compound & symmetry & system & method & remark & computed band gap [eV] & expt. \\
\hline
ordered Sr₀.₅Ca₀.₅O₂ & C2, #5 & - & AM05 & - & 2.97 & - \\
SnInTe₃ & P3̄1m, #162 & - & HSE06+D3(BJ) & - & 0.43 & - \\
IrCr₂ & Fd3̄m, #227 & - & optPBE-vdW & - & 0.00 & - \\
ZnCd₂S₂Te & I4̄m2, #119 & - & evGW@r²SCAN & - & 1.82 & - \\
ZnBeTeSe & P1, #1 & - & DD-RSH-CAM & - & 2.91 & - \\
Bi₂HgInP₂ & Pm, #6 & - & LDA & - & 0.00 & - \\
PdTiZr & P4/nmm, #129 & +1.6% (001) biaxial strain, out-of-plane dimension fixed & PBEsol+SOC & - & 0.00 & - \\
AuAgS & P2₁/m, #11 & +2% (100) biaxial strain, out-of-plane dimension fixed & rVV10 & - & 0.67 & - \\
CuYC₂ & Amm2, #38 & - & r2SCAN & - & 0.00 & - \\
BiZn₄CsAs₂ & P4/mmm, #123 & - & HISS & doubtful & 0.35 & - \\
Ag₂RbCl₃ & Immm, #71 & - & SCAN0 & - & 3.81 & - \\
Ir₇Ag & P4/mmm, #123 & - & HSE06 & - & 0.00 & - \\
SrBa₂O₃ & P3̄m1, #164 & - & evGW0@r²SCAN & - & 4.05 & - \\
ω-Ti & - & - & HISS & - & 0.00 & Ti (P63/mmc): band gap 0 eV (a metal, no gap) \\
Hf₂TiGe₆ & C222, #21 & - & PBEsol+DMFT & - & 0.00 & - \\
In₂Pt & Fm3̄m, #225 & +4.5% shear, axes [110] and [001] & HSEsol & - & 0.00 & - \\
ZnK₄Sb₂ & R3̄m, #166 & - & PBEsol & - & 0.93 & - \\
TiSc₂Mg & Cmmm, #65 & - & HSE06 & - & 0.00 & - \\
RhRuCaP₂ & I4̄m2, #119 & - & LAK & - & 0.00 & - \\
MgBeCd4Se2Te4 & C2 & +2% uniaxial strain along [010] & BEEF-vdW & - & 0.79 & - \\
Ag₂BeSiO₄ & I4̄, #82 & - & DD-r²SCANH & - & 3.75 & - \\
YCuOTe & P4/nmm & on the lattice of LaCuOTe & HSE06 & - & 2.00 & - \\
Ga₂CuLiSeS₃ & Cm, #8 & - & DD-r²SCANH & - & 2.47 & - \\
CuKCl₂ & I4̄2d, #122 & +1.5% biaxial strain parallel to (001) & PBEsol+D3(BJ) & - & 0.99 & - \\